{"compound": "PbCd5Se6", "space_group": "R3", "system": "Sb substitutional on Se (site 2 of 4), 1 in 24", "method": "r2SCAN", "ΔE_sub [eV]": 2.1}
{"compound": "HfPt4S4Se6", "space_group": "C2/m", "method": "HSE06+D3(BJ)", "calculated band-gap energy [eV]": 0.8}
{"compound": "KAuCl4", "space_group": "P2_1/c", "method": "r²SCAN+SOC", "remark": "doubtful: it includes the strain energy of another functional's geometry", "formation energy [eV/atom]": -1.1, "expt.": "formation enthalpy = -609 kJ/mol (isoperibol solution calorimetry)"}
{"compound": "HfSi2", "space_group": "C2/c", "system": "Gd substituting for Hf, 1 in 10", "method": "PBEsol", "ΔE_sub [eV]": 0.3}
{"compound": "(11-20) U2AsN2 surface", "space_group": "P-3m1", "system": "3.8 Å film", "method": "LDA", "specific surface energy [J m-2]": 1.8}
{"compound": "LaYIrGa", "system": "(010) film, about 10 Å thick (on the ordered crystal's own axes), with Al for the outermost Ga", "method": "vdW-DF-C09", "density of states within about 0.2 eV of the Fermi energy [states/eV per atom]": 0.822}
{"compound": "(1 0 0) LaCu2GaSn surface", "space_group": "P4/nmm", "system": "8.7 Å film", "method": "SevenNet-0 (machine-learned potential)", "remark": "doubtful: the cells may differ in a second way, such as a distortion that only some of them made, so their differences needn't come from the stated change", "specific surface energy [J m-2]": 0.8}
{"compound": "BeZn3Se4", "space_group": "I-42m", "system": "(100) surface, 11.0 Å film", "method": "HSEsol", "calculated band-gap energy [eV]": 1.9}
{"compound": "MgVN2", "space_group": "R-3m", "system": "(10-10) surface, 5.8 Å film", "method": "mBEEF", "E_vac − E_F [eV]": 4.2}
{"compound": "Ti2V2CN3", "space_group": "R-3m", "method": "MACE-MPA-0 (machine-learned potential)", "C44 [GPa]": 178.3, "Poisson's ratio (Voigt–Reuss–Hill average)": 0.264, "v_L (polycrystal) [km s⁻¹]": 9.110, "polycrystalline shear wave velocity [km s⁻¹]": 5.161, "Θ_D (elastic) [K]": 814.0}
{"compound": "Fe2NiGa", "space_group": "P4/mmm", "method": "optB86b-vdW", "remark": "doubtful: it includes the strain energy of another functional's geometry", "formation energy [eV/atom]": -0.2}
{"compound": "(0 0 1) ZrCo4Ge6 surface", "space_group": "I-42m", "system": "12.8 Å film", "method": "LDA", "density of states within about 0.2 eV of the Fermi energy [states/eV per atom]": 0.472}
{"compound": "(1 1 0) ErAu2In surface", "space_group": "Fm-3m", "system": "4.9 Å film", "method": "r2SCAN", "remark": "doubtful: this method may have relaxed the cell to another structure than the given one", "E_vac − E_F [eV]": 3.8}
{"compound": "CrRh", "space_group": "P4/mmm", "method": "MS-PBEl", "density of states within about 0.4 eV of the Fermi energy [states/eV per atom]": 0.921}
{"compound": "Bi4SSe5", "space_group": "Cm", "method": "PBEsol+D3(BJ)", "remark": "doubtful: it includes the strain energy of another functional's geometry", "formation energy [eV/atom]": -0.4}
{"compound": "Ta2GaC MAX phase", "space_group": "P63/mmc", "system": "Zr substituting for Ta, 1 in 16", "method": "r²SCAN+rVV10", "density of states within about 0.4 eV of the Fermi energy [states/eV per atom]": 0.331}